Simulation summary

With DFT-PBEsol, we obtain for Al2PO5 (P-1, No. 2) an average volume per atom of 10 Å3/atom.

With MACE-MPA-0 (machine-learned potential), we obtain for Ni3AuIn2 (I4mm, No. 107) an average volume per atom of 16 Å3/atom.

Calculations on GeSnSTe (R3m, No. 160) with PET-MAD-S 1.6 (machine-learned potential) yield an average volume per atom of 27 Å3/atom.

Calculations on α-zirconium monosilicide (Pnma, No. 62) with DFT (r2SCAN) yield an average volume per atom of 18 Å3/atom. In experiments on it, the volume is 17.41 Å³/atom (diffraction).

Calculations on ZnCdC2O6 (R-3, No. 148) with PET-OMat-S (machine-learned potential) yield an average volume per atom of 11 Å3/atom.

Calculations on beryllium bromide (Ibam, No. 72) with r2SCAN+D3(BJ) yield an average volume per atom of 26 Å3/atom. Measurements on it find a volume of 26.77 Å³/atom (diffraction).

With Tersoff (force field), we obtain for gallium arsenide an average volume per atom of 23 Å3/atom. When GaAs (F-43m) is measured, the volume is 22.59 Å³/atom (diffraction).

Calculations on RbAgB2F8 (Amm2) with DFT (r2SCAN) yield an average volume per atom of 16 Å3/atom.

Calculations on indium nitride with PET-MAD-S 1.6+D3(BJ) (machine-learned potential) yield an average volume per atom of 15 Å3/atom. Experimentally, InN (P63mc) has a volume of 15.39 Å³/atom (diffraction).

Calculations on AuFeSe2 (R3m, No. 160) with DFT-PBE yield an average volume per atom of 24 Å3/atom.

With r2SCAN+D3(BJ), we obtain for Sc4AlGaN6 (C2/m, No. 12) an average volume per atom of 10 Å3/atom.

With SCC-DFTB (tight binding), we obtain for silver (R-3m, No. 166) an average volume per atom of 19 Å3/atom. In the lab, Ag (Fm-3m) shows a volume of 16.87 Å³/atom (diffraction).